| compound | space group | system | method | remark | result | observed |
|---|---|---|---|---|---|---|
| C4 Mo1 Si3 | P3m1, No. 156 | - | PBE | - | V/N 11.1 Å3/atom | - |
| Mg2 O3 Zn1(010) surface | Immm, No. 71 | 4.3 Å thick layer | HSE06 | - | ionisation energy 5.97 eV | - |
| Pb4 S2 Se1 Te1(11-20) surface | R3m, No. 160 | 4.4 Å thick layer | r2SCAN | - | electron affinity χ 3.16 eV | - |
| Cs1 F2 K1(110) surface | P4/mmm, No. 123 | 8.8 Å thick layer | PBE | - | ionisation energy 5.24 eV | - |
| As2 Ti1 W1 | Imm2, No. 44 | Va(As)× (next to 2 Ti and 4 W), in-plane biaxial strain of +1%, (010)-oriented ({100} in the tetragonal setting), supercell size 36 atoms, elemental reference states | PBE | doubtful: it includes the strain energy of another functional's geometry | ΔE_f 3.60 eV | - |
| Co1 Hf1 Si1 | F-43m, No. 216 | - | PBE | without LO-TO splitting | maximum zone-center phonon frequency (no LO-TO splitting) 258 cm^-1 | - |
| MgTe | Fm-3m | (001) surface, 14.9 Å film | r2SCAN | - | theoretical band gap 1.02 eV | bulk MgTe (F-43m): band gap = 3.5 eV (quoted in the Experimental column of Table 1) |
| nickelous bromide (NiBr2) | R-3m, No. 166 | In(Ni), 14.3% In-doped | vdW-DF | - | cell spin magnetic moment 11 μ_B; max. atomic spin moment m_s 1.319 μ_B | - |
| Sn3SeTe2 | P-3m1 | (10-10) surface, 15.1 Å film | PBEsol | - | mean distance to the closest neighbouring atom 2.938 Å; geometric slab thickness excluding atomic radii 14.01 Å; minimum interatomic distance 2.788 Å | - |
| Ge1 Si5 Sn2 | P3m1, No. 156 | - | PBEsol | - | mean density of states in a window of roughly ±0.4 eV centred on E_F 0.077 states/eV per atom | - |
| Pt1 S2 Se4 Sn2 | Cm, No. 8 | freestanding sheet, N = 2 layers | rev-vdW-DF2 | doubtful | ionisation energy 5.89 eV | - |
| HfTiC2 | R-3m | (10-10) surface, 4.6 Å film | PET-MAD-S 1.6 (machine-learned potential) | - | E_surf 4.22 J m⁻² | - |
| Mn1 Se5 Zn4 | R3m, No. 160 | Br(Se) (site 1 of 5), 6.67% Br-doped | PBE | - | theoretical gap between the highest occupied and lowest unoccupied levels 0.165 eV; theoretical largest energy gap near the Fermi level 0.227 eV | - |
| Al1 Co1 Cu1(100) surface | I4mm, No. 107 | 5.7 Å thick layer | r2SCAN | - | workfunction 4.44 eV | - |
| Al1 In1 N2(110) surface | I-42d, No. 122 | 6.6 Å thick layer | HSE06 | - | ionisation energy 5.93 eV | - |
| Co1 Rh1(11-20) surface | P-6m2, No. 187 | 6.5 Å thick layer | LDA | - | mean density of states in a window of roughly ±0.2 eV centred on E_F 1.706 states/eV per atom; spin polarisation in the vicinity of the Fermi level -27.14 %; max. atomic spin moment m_s 1.901 μ_B | - |
| Al1 B1 N2(11-20) surface | R3m, No. 160 | 7.1 Å thick layer | PBEsol | - | ionisation energy 4.86 eV | - |
| SrSn2Pb | P4/mmm | - | PBEsol | doubtful | mean density of states in a window of roughly ±0.4 eV centred on E_F 0.490 states/eV per atom | - |
| Ge2 O8 Si1 Sn1 | C2, No. 5 | - | r2SCAN | - | reciprocal of the direction-averaged inverse hole effective mass 3.094 m_e | - |
| Na2NiO2 | Immm | neutral Ni vacancy, 35-atom cell | HSEsol | doubtful | theoretical largest energy gap near the Fermi level 1.582 eV | - |
| Ge2 O8 Ta1 Y1 | I-4, No. 82 | - | PBEsol | - | G_H 85.17 GPa; aggregate Young's modulus Y (VRH) 225.6 GPa; elastic stiffness c11 388.2 GPa; elastic stiffness c12 170.3 GPa; elastic stiffness c13 134.2 GPa; elastic stiffness c33 296.5 GPa | - |
| Hf3 O8 Zr1 | P-4m2, No. 115 | Zr(Hf)× (site 2 of 2), 48-atom host supercell | PBEsol | - | mean outward NN displacement Δr around the defect 0.006 Å; maximum host-atom displacement Δr_max 0.012 Å | - |
| vacancy-ordered double perovskite rubidium hexabromostannate(IV) | - | (111) surface, 19.1 Å thick layer | r2SCAN | - | electron affinity χ 4.89 eV | - |
| CdI2-type hafnium(IV) selenide | - | freestanding sheet, N = 2 layers | LDA | - | theoretical band gap 0.33 eV | bulk HfSe2 (P-3m1): band gap = 1.1 eV |